Computed values

| formula | space group | case | method | remark | result | measured |
|---|---|---|---|---|---|---|
| antiperovskite Mn3InN | - | - | r²SCAN | - | highest magnetic moment on any atom 3.29 Bohr magnetons; saturation magnetic polarisation Js 0.59 T; abs(P(EF)) 12 %; energy by which FM order is favored over the best competing order -99 meV per magnetic atom | saturation moment per atom 0.618 μB (perovskite, ferromagnetic, per Mn atom) |
| Li2TiBr6 | P-31m | - | r2SCAN+rVV10 | - | V/N 25.2 Å³ per atom | - |
| CaMg2Sb2 | P-3m1 | - | HSE06 | - | calculated direct gap Eg^dir 2.06 eV | - |
| CsNaSe | P6_3/mmc | - | r²SCAN | - | ΔHf -1.25 eV atom⁻¹ | - |
| Ba3Hg2 | P4/mbm | - | r²SCAN | - | V/N 41.9 Å³ per atom | - |
| CsBiO2 | C2/c | - | r2SCAN+rVV10 | - | pressure dependence of the mean index of refraction d⟨n⟩/dP 34.42 10⁻³ per GPa; largest stress-optical coefficient 40.7 per TPa; maximum M2 (longitudinal acoustic mode) 69.09 10⁻¹⁵ s³/kg; maximum Brillouin figure of merit n⁷p²/(ρv) 457 10⁻⁹ m² s/kg | - |
| wolframite-type NiMoO4 | P2/c | - | harmonic phonons (r2SCAN, with PBEsol+U's Born charges) | - | lowest optical phonon frequency ω_opt(Γ) in r2SCAN (< 0 if imaginary) 111 1/cm; r2SCAN frequency of the highest-lying Γ phonon before the LO-TO correction 836 1/cm; min. cell-doubling phonon freq. (r2SCAN, imaginary as negative) 7 1/cm; r2SCAN imaginary soft-mode frequency (most negative value, 0 if none) 0 1/cm; r²SCAN maximum phonon frequency ω_max 866 1/cm; mean phonon wavenumber at the r²SCAN level 390 1/cm | highest zone-centre phonon 852 cm⁻¹ (polycrystal, 295 K, Raman spectroscopy) |
| Cu3VSe4 | P-43m | - | r²SCAN | - | ΔHf -0.58 eV atom⁻¹ | - |
| RbScS2 | R-3m | - | HSE06 | - | calculated direct gap Eg^dir 3.68 eV | - |
| Tl2BeSiTe4 | I-42m | - | HSE06 | - | calculated direct gap Eg^dir 0.81 eV | - |
| LiY2TcH6 | Fm-3m | - | r²SCAN | the magnetic order is undecided | highest magnetic moment on any atom 0.26 Bohr magnetons; saturation magnetic polarisation Js 0.00 T; abs(P(EF)) 0.0 %; energy by which FM order is favored over the best competing order -1.7 meV per magnetic atom | - |
| LiMg2In2 | Cmmm | - | r²SCAN | - | net magnetization 0.00 Bohr magnetons per atom | - |
| K3NbTe3Se | Pnma | - | r2SCAN+rVV10 | - | calculated density 3.80 g cm⁻³; energy relative to the most stable decomposition products -10 meV atom⁻¹; energy of cohesion 3.53 eV atom⁻¹ | - |
| B2 AgBr | - | - | r²SCAN | - | net magnetization 0.00 Bohr magnetons per atom | - |
| Na2Hg3PbBi4 | P4/mmm | wavelength: 633, thickness: 10 | PBEsol | - | lowest of the three principal plasma energies 2.26 eV; middle principal plasma frequency normalised by the highest 1; reflectance at 633 nm 68 %; plasmonic figure of merit −ε′/ε″ at 633 nm 0.61; CIE 1976 lightness (L*) 88; redness (a*) -2 | - |
| RbTlCl2 | Amm2 | - | r²SCAN | - | ΔHf -1.69 eV atom⁻¹ | - |